Computed values

According to r2SCAN, TcMo3V4 (I4/mmm) has an incompressibility of 247 GPa. According to the study of doping limits (r²SCAN, against HSE06's band edges), AgCuS (Cmcm) has an n-type doping limit below the CBM of 0.57 eV. According to r²SCAN+rVV10, Ti(HPO4)2·H2O (P2_1/c) has a modulus of rigidity (G) of 35 GPa and an E of 76 GPa. At the r2SCAN level, IrK3O5 (Immm) (remark: the magnetic order is undecided) shows a maximum local magnetic moment of 0.65 μ_B, a volume magnetization μ0M of 0.16 T and a min(E_non-FM) − EFM of 0.0 meV per magnetic atom. According to the filling of voids (a learned potential's choice of filling), VSi2O6 (P-1) (element: Li) has a moles of Li atoms taken up per mole of host formula units of 0.5. At the r2SCAN level, Ta4Zr5C5N4(001) (I4/mmm) shows a γ_surf of 1.7 J/m^2. According to r²SCAN+rVV10, KLaSe2 (R-3m) has a theoretical density of 4.38 g/cm^3, an energy relative to competing phases of -104 meV atom⁻¹ and a crystal binding energy relative to isolated atoms of 4.74 eV per atom. According to r2SCAN, YLaTeO6 (P321) has an elongation of the equilibrium crystal habit of 1, a flatness of the minimum-surface-energy crystal shape of 1.05, a Wulff area fraction of the main facet family of 70 %, a weighted surface energy γ̄ (Wulff shape) of 1.13 J/m^2, a formation energy of a 5 nm nanoparticle of -2.636 eV per atom and an equilibrium crystal shape (ECS) sphericity Ψ of 0.93. According to the study of a defect (r²SCAN, against HSE06's band edges), N_{O} in Ca2GeO4 (Pnma) has a defect formation enthalpy at mid-gap EF under the growth conditions most favourable to the defect of 2.83 eV. At the r2SCAN level, ZnNi2Fe(213) (I4/mmm) shows a work function φ of 4.6 eV. At the r2SCAN level, PdBaLi (P4/nmm) shows a magnetic moment per atom of 0.0 Bohr magnetons per atom. At the r2SCAN level, the (100) surface of Ni3ZnC (Pm-3m) (remark: on the NiZn side of (100), next to Ni and Zn) shows a final-state energy for H2 dissociation onto adjacent sites (r2SCAN) of -0.60 eV. According to r2SCAN, Nb16Ca6TlRbO32 (P1) has a formation energy from the elements of -2.8 eV per atom. At the r2SCAN level, Na3SeF(210) (Pm-3m) shows a γ_surf of 0.6 J/m^2. At the r2SCAN level, Y2Ba3O5Cl2 (I4/mmm) shows a formation energy from the elements of -3.3 eV per atom. According to the study of adsorption in HSE06 (starting from r²SCAN's structures), W4GaMg2CuO16(010) (P2/c) (slab: large) has an E_ads of CO (HSE06) of -0.90 eV. According to r²SCAN+rVV10, tetragonal TiCaO3 (I4/mcm) has a formation energy from the elements of -3.5 eV per atom. Experiment gives TiCaO3 (Pnma) a formation enthalpy of -1661 kJ/mol (298 K, Kubaschewski's thermochemical tables). At the HSE06 level, BiV3O9 (C2221) shows a computed lowest direct bandgap of 4.06 eV and a computed band gap including spin-orbit coupling of 3.81 eV. At the r2SCAN level, MoVAgTeO8 (P2_1/c) shows a modulus of rigidity (G) of 11 GPa and an E of 31 GPa. According to G0W0 from HSE06, GaIn4As5 (I-4m2) (start: HSE06, carriers: electrons) has a G0W0 electron effective mass along the lightest direction of 0.04 m₀, a G₀W₀ conduction-band effective mass in the heavy-mass direction of 0.04 m₀, an assured electron density-of-states effective mass (G0W0) of 0.03 m₀, a G₀W₀ conduction-band complexity factor of 0.8 and an assured electron complexity factor (G0W0) of 0.8. At the the study of adsorption in HSE06 (starting from r²SCAN's structures) level, ZrAl2BaO6(001) (P-1) shows a fluorine adsorption energy calculated with the HSE06 hybrid functional of 2.39 eV. According to r²SCAN+rVV10, PtRa2 (R3m) has a computed E_gap of 0.0 eV. At the r2SCAN level, TeO2(11-1) (P2_1/c) (remark: perhaps lowered by a distortion) shows a γ_surf of 0.4 J/m^2. At the r2SCAN level, the (001) surface of Zr3InC2Bi (P21/m) shows a γ_surf of 0.4 J/m^2. At the r²SCANh level, Al3Mg8Cu4SiSe16 (Cmm2) shows a computed band gap including spin-orbit coupling of 1.34 eV, a theoretical density of 3.95 g/cm^3 and an energy relative to competing phases of 62 meV atom⁻¹. According to HSE06, SrTcO3 (Pnma) has a magnetic moment per atom of 0.0 Bohr magnetons per atom. According to HSE06, DyNaSe2 (R-3m) (remark: 4f levels left out) has a computed E_gap of 2.6 eV. At the r2SCAN level, PtIr5Os2Mo2 (C2/m) shows a formation energy from the elements of -0.2 eV per atom. According to r²SCAN+rVV10, against HSE06's band edges, N_{O} in Nb2Sn2O7 (C2/c) has a donor level below the CBM of 2.34 eV, an EA − EV of 0.57 eV and a depth of the deepest CTL from the closest band edge of 0.57 eV. At the r2SCAN level, BeLi2O2 (Pna2_1) shows a formation energy from the elements of -2.3 eV per atom. According to r²SCAN+rVV10, Hf6CuBi6S19Cl5 (P2_1/m) has an incompressibility of 32 GPa. According to HSE06+D3, CdMgGe2N4 (Pc) has a computed E_gap of 3.2 eV.